DFT results

According to HSE06 hybrid DFT, neutral V_Ru (next to 6 Ru, 6 Ti and 2 Zn) in ZnRu₆Ti₅ (space group No. 71) (24 atoms/cell) has a near-Fermi-level density of states (DOS, window half-width ≈ 0.4 eV) of 0.351 states/eV per atom. At the rVV10 level, ZrSn2S5Se (space group Cm) (remark: without LO-TO splitting) shows a highest optical phonon frequency at Γ of 314 cm⁻¹. At the HSE06 hybrid DFT level, the (100) surface of Hf2Ti2BiSb (space group I4mm) (7.9 Å film) shows a near-Fermi-level density of states (DOS, window half-width ≈ 0.2 eV) of 0.720 states/eV per atom. At the N12-SX level, neutral I_S (site 1 of 2) in ZrS₂I₂ (space group No. 12) (30 atoms/cell) shows a theoretical largest gap near EF of 1.378 eV, a theoretical E_LUMO − E_HOMO of 1.378 eV, a net magnetic moment of the simulation cell (spin only) of 1 Bohr magnetons and a largest single-site spin moment (m_max) of 0.374 Bohr magnetons. At the DFT-LDA level, Zn_Co in CoIrLaSi₂ (space group No. 119) (substituted fraction x = 1/5) shows a near-Fermi-level density of states (DOS, window half-width ≈ 0.4 eV) of 0.615 states/eV per atom. At the DFT (PBEsol) level, Ca₂SrBaSb₂O (space group No. 107) shows a softest optical mode frequency at q = 0 (negative if unstable) of 64.17 cm⁻¹. According to BLYP, Cr₂CaO₆ (space group No. 12) has a net magnetization of 0.2 μB per atom. According to r2SCAN meta-GGA, neutral V_Zn in BiZnPd₆ (space group No. 123) (32-atom cell, chemical potentials of the pure elements) has a defect formation enthalpy ΔHf of 2.7 eV. According to r2SCAN+D4, the Bi₃Te₂Se₂ (110) surface (space group No. 12) (d_slab = 8.3 Å) (remark: doubtful: it includes the strain energy of another functional's geometry) has a surface energy σ of 0.3 J m-2. According to v2-sregTM, P substituting for S (site 4 of 4) in Pt5S4Se3Te3 (space group P1) (1 in 8) has a near-Fermi-level density of states (DOS, window half-width ≈ 0.4 eV) of 0.236 states/eV per atom. At the HSE06 hybrid DFT level, neutral V_Rb in Mg₄RbSb₃ (space group No. 166) (32-atom cell, chemical potentials of the pure elements) (remark: doubtful: it includes the strain energy of another functional's geometry) shows a defect formation enthalpy ΔHf of 2.6 eV. At the r2SCAN+rVV10 level, Bi_Ca in tilasite (MgCaAsO₄F) (substituted fraction x = 1/4) (remark: doubtful: it includes the strain energy of another functional's geometry) shows an energy of substitution of 6.8 eV. According to HSE06 hybrid DFT, Pt_Fe in FeScGe (space group No. 129) (substituted fraction x = 1/8) has a near-Fermi-level density of states (DOS, window half-width ≈ 0.4 eV) of 0.354 states/eV per atom, a near-EF spin polarization of -38.44 %, a net magnetic moment of the simulation cell (spin only) of 20.17 Bohr magnetons and a largest single-site spin moment (m_max) of 3.038 Bohr magnetons. At the DFT (PBEsol) level, a neutral Al vacancy in TaRh2Al (space group I4/mmm) (32-atom cell, from the pure elements) shows a defect formation enthalpy ΔHf of 2.4 eV. At the rev-vdW-DF2 level, MoRh8 (space group I4/mmm) (remark: doubtful: it includes the strain energy of another functional's geometry) shows a formation enthalpy of -0.1 eV per atom. At the DFT (PBEsol) level, Ir_Co (site 5 of 7) in Cu₇Co₇Ru₂ (space group No. 156) (doped with 4.76% iridium) shows a near-Fermi-level density of states (DOS, window half-width ≈ 0.4 eV) of 0.852 states/eV per atom, a near-EF spin polarization of -36.80 %, a net magnetic moment of the simulation cell (spin only) of 30.02 Bohr magnetons and a largest single-site spin moment (m_max) of 1.652 Bohr magnetons. At the DFT (PBEsol) level, As_Te (site 1 of 2) in ordered Y₂Si₀.₅Ge₀.₅Te (space group No. 10) (substituted fraction x = 1/8) shows an energy of substitution of 0.6 eV. According to BEEF-vdW, ordered PbSnSe₀.₅Te₁.₅ (space group No. 12) (remark: doubtful) has a mh* (harmonic average over directions) of 0.082 m0. According to r2SCAN meta-GGA, Mn_Fe in FeKO₂ (space group No. 122) (substituted fraction x = 1/8) has an energy of substitution of -0.5 eV. According to HSE06 hybrid DFT, the Ni₂Co (010) surface (space group No. 15) (d_slab = 11.0 Å) has a net magnetization of 1.2 μB per atom. At the r2SCAN meta-GGA level, the Nb₄Ta₃ (110) surface (space group No. 139) (d_slab = 7.0 Å) shows a mean distance to the closest neighbouring atom of 2.794 Å, a film thickness t from the outermost nuclear positions of 4.632 Å and a minimum nearest-neighbour distance of 2.750 Å. At the DFT (PBEsol) level, In_V in VScO₄ (space group No. 15) (substituted fraction x = 1/4) (remark: doubtful) shows a theoretical largest gap near EF of 1.712 eV. In the lab, undoped VScO4 (I41/amd) shows an optical gap of 3.49 eV (77 K, lowest band of the luminescence excitation spectrum). According to DFT (PBEsol), the (110) surface of Ti2TaSn (space group P4/mmm) (4.8 Å film) has a workfunction of 4.5 eV. At the HSEsol level, Sc₂PSe (space group No. 59) shows a near-Fermi-level density of states (DOS, window half-width ≈ 0.4 eV) of 0.298 states/eV per atom.